Calculations on Sn$_5$C$_3$ [P$\bar{4}$3m, no. 215] with MACE-MPA-0 (machine-learned potential) (remark: without LO-TO splitting) yield a highest phonon wavenumber at q = 0 (without LO–TO splitting) of 503 cm⁻¹.

As measured, unstrained Si (diamond cubic, Fd-3m) has a highest zone-centre phonon of 520.4 cm⁻¹ (Raman spectroscopy). Calculations on Si [Ia$\bar{3}$, no. 206] (+2% biaxial (001) strain at constant perpendicular cell length) with EDIP (force field) (remark: without LO-TO splitting) yield a highest phonon wavenumber at q = 0 (without LO–TO splitting) of 570 cm⁻¹.